Computed values

[HSE06] C3 Hf1 Si2(100) slab (space group Imm2), t_film = 8.0 Å: theoretical smallest direct gap = 1.611 eV
[HSE03] Pt2 S1 Se7 Sn2 (space group Cm): theoretical smallest direct gap = 1.028 eV, hole mass (harmonic mean over directions) = 0.384 m_e
[HISS] CsVCl6 (space group F-43m), (110) surface, 7.1 Å film: theoretical smallest direct gap = 2.695 eV
[HSE06] InAl3As3Sb (space group R3m): theoretical smallest direct gap = 1.238 eV
[sX-LDA] tin disulfide(110) slab (space group I-42d), t_film = 8.1 Å: theoretical smallest direct gap = 2.299 eV [measured: bulk SnS2 (CdI2 type, P-3m1): smallest direct gap 2.88 eV (single crystal, forbidden direct transitions, optical absorption)]
[rMS-RPBEl] ordered Si0.5Ge0.5(100) slab (space group Pnnm), 11.1 Å film with H-terminated surfaces: theoretical smallest direct gap = 1.436 eV
[HISS] Ca1 Mg1 Sb2, (100) slab, ~9 Å thick ({100} of the parent tetragonal lattice), outermost Mg replaced by Cd: theoretical smallest direct gap = 0.610 eV
[HISS] Ag1 O2 Rb1(100) slab (space group C2/c), t_film = 13.1 Å: theoretical smallest direct gap = 3.462 eV
[HSE06] Cs1 Mg1 Na1 O2 (space group C2/c): theoretical smallest direct gap = 4.688 eV
[MS0] At1 N1 Th1 (space group P4/nmm), 2D slab, 3-layer-thick film: theoretical smallest direct gap = 2.838 eV
[HSEsol] germanium diarsenide (space group Pbam), 2D slab, layer count 1: theoretical smallest direct gap = 1.782 eV [measured: bulk GeAs2 (orthorhombic GeAs2 type, Pbam): band gap 1.06 eV]
[HISS] ordered K0.4Li0.6Br(010) slab (space group C2/m), t_film = 6.3 Å: theoretical smallest direct gap = 5.445 eV
[HLE17] Mg2 Pb1 S3 (space group P-3m1): theoretical smallest direct gap = 2.761 eV
[PBEsol] Hf1 La1 O6 Sb1(11-20) slab (space group P312), t_film = 5.4 Å: theoretical smallest direct gap = 2.373 eV
[HISS] lithium azide (LiN3): theoretical smallest direct gap = 6.156 eV
[HISS] cubic calcium fluoride(311) slab, t_film = 6.5 Å: theoretical smallest direct gap = 9.149 eV [measured: bulk CaF2 (Fm-3m): smallest direct gap 12.1 eV (far-UV reflectance)]
[HSE06] BaIrO5 (space group P-1), (001) surface, 13.2 Å film (remark: doubtful): theoretical smallest direct gap = 0.438 eV
[HSEsol] germanium nitride, (0001) slab, around 8 Å in thickness: theoretical smallest direct gap = 1.936 eV
[r2SCAN] Pb3 Se2 Te1(110) slab (space group P2/m), t_film = 11.4 Å: theoretical smallest direct gap = 0.772 eV
[HISS] ordered Hg0.5Zn0.5S(010) slab (space group Cm), t_film = 7.9 Å: theoretical smallest direct gap = 2.742 eV
[r²SCAN+SOC] Br5 Ca4 P1 (space group C2/m): theoretical smallest direct gap = 2.489 eV
[HSE12s] SrMg2P2O8 (space group P-3), (10-11) surface, 3.9 Å film: theoretical smallest direct gap = 5.905 eV
[AM05] Ga1 In3 N5 Sc1 (space group R3m): theoretical smallest direct gap = 0.596 eV
[HSE06] Cd3 S3 Te1 Zn1 (space group Cm): theoretical smallest direct gap = 1.187 eV